Computed values

cubic Pt-Rh-Al compound Pt3RhAl4 (space group Im-3m) was studied in DFT-PBEsol, where its atomic volume equals 14.0 Å3/atom.
Within DFT-r2SCAN, orthorhombic BaVS3 (remark: doubtful: this method may have relaxed the cell to another structure than the given one) is found to have an atomic volume of 23.3 Å3/atom. When it is measured, the volume is 21.73 Å³/atom (diffraction).
Within EAM (force field), Zr3Ti2Ag (space group P4/mmm) is found to have an atomic volume of 20.3 Å3/atom.
orthorhombic V-Ru-Zn compound VRu2Zn (space group Immm) was studied in DFT-r2SCAN, where its atomic volume equals 13.2 Å3/atom.
Within r2SCAN+rVV10, Hf4FeSi (space group P4/mcc) is found to have an atomic volume of 18.3 Å3/atom.
orthorhombic Sc-Nb-Bi compound ScNbBi (space group Fmmm) was studied in SevenNet-l3i5 (machine-learned potential), where its atomic volume equals 22.7 Å3/atom.
orthorhombic V-W compound VW3 (space group Immm) was studied in DFT-PBEsol, where its atomic volume equals 15.0 Å3/atom.
Within PET-OMat-S (machine-learned potential), CdZn3SeS2Te (space group Imm2) is found to have an atomic volume of 24.8 Å3/atom.
tetragonal Zr-Cu-Fe-Ni compound Zr8Cu2FeNi (space group P422) was studied in DFT-HSE06, where its atomic volume equals 18.8 Å3/atom.
tetragonal Ca4BiTe2Br (space group I4/mmm) was studied in DFT-PBEsol, where its atomic volume equals 31.0 Å3/atom.
Within DFT-PBEsol, hexagonal zirconium molybdenum boride (Zr2MoB6) (space group P6/mmm) is found to have an atomic volume of 9.5 Å3/atom.
Within DFT-PBEsol, triclinic CuInTeS (space group P1) is found to have an atomic volume of 24.8 Å3/atom.
Within DFT-PBEsol, trigonal Pt3SeTe5 (space group P31m) is found to have an atomic volume of 23.6 Å3/atom.
Within DFT-HSE06, cubic Ta-Nb-Ni-Al compound TaNb3Ni16Al4 (space group P-43m) is found to have an atomic volume of 12.1 Å3/atom.
monoclinic Sr-Sn-Bi compound Sr4Sn2Bi5 (space group P2/m) was studied in MACE-MPA-0 (machine-learned potential), where its atomic volume equals 35.8 Å3/atom.
Within DFT-PBEsol, tetragonal Sc-Cu-Au-Al compound Sc6CuAuAl4 (space group I4/mmm) is found to have an atomic volume of 18.5 Å3/atom.
Within DFT-r2SCAN, tetragonal Ti2HfIr2CoGa2 (space group P-4m2) is found to have an atomic volume of 14.9 Å3/atom.
monoclinic barium platinum arsenide (Ba6PtAs2) (space group C2/m) was studied in DFT-PBEsol, where its atomic volume equals 47.9 Å3/atom.
Within rev-vdW-DF2, orthorhombic Mg-Y-Cu compound Mg3Y2Cu2 (space group Cmmm) is found to have an atomic volume of 22.3 Å3/atom.
rhombohedral Ba-Sr-Pt compound Ba3SrPt3 (space group R-3) was studied in PET-OMat-S (machine-learned potential), where its atomic volume equals 35.3 Å3/atom.
monoclinic magnesium gallium arsenide (MgGaAs) (space group C2) was studied in DFT-HSE06, where its atomic volume equals 22.6 Å3/atom.
Within r2SCAN+rVV10, hexagonal Cr-Ru compound CrRu3 (space group P6_3/mmc) is found to have an atomic volume of 13.0 Å3/atom.
tetragonal lanthanum vanadium nitride (La3V2N6) (space group I4/mmm) was studied in DFT-PBEsol, where its atomic volume equals 13.5 Å3/atom. In the lab, it shows a volume of 14.01 Å³/atom (diffraction).
tetragonal Ba-Mg-In compound Ba4MgIn (space group P4/mmm) was studied in DFT-r2SCAN, where its atomic volume equals 49.2 Å3/atom.
Within PET-OMat-S (machine-learned potential), Ta2CoAl3 (space group P63/mmc) is found to have an atomic volume of 14.7 Å3/atom.
NaPSe3 (space group P-1) was studied in PET-OMat-S+D3(BJ) (machine-learned potential), where its atomic volume equals 24.6 Å3/atom.
monoclinic Sr-Pd-Ga compound Sr2Pd6Ga (space group C2/m) was studied in HISS, where its atomic volume equals 19.3 Å3/atom.
Within rigid-ion Morse (force field), tetragonal CaTiO3 (space group I4/mcm) is found to have an atomic volume of 11.3 Å3/atom. Experiment gives it a volume of 11.76 Å³/atom (298 K, diffraction).
CuP3O8 (space group C2/m) was studied in N12, where its atomic volume equals 13.2 Å3/atom.
Within MEAM (force field), rhombohedral Mn-Fe-Ni compound MnFe3Ni (space group R3m) is found to have an atomic volume of 11.8 Å3/atom.
tetragonal manganese iron germanide (MnFe2Ge) (space group I4/mmm) was studied in DFT-PBEsol, where its atomic volume equals 11.1 Å3/atom.
Within DFT-r2SCAN, hexagonal Ti4SiC2Sb (space group P-6m2) is found to have an atomic volume of 13.9 Å3/atom.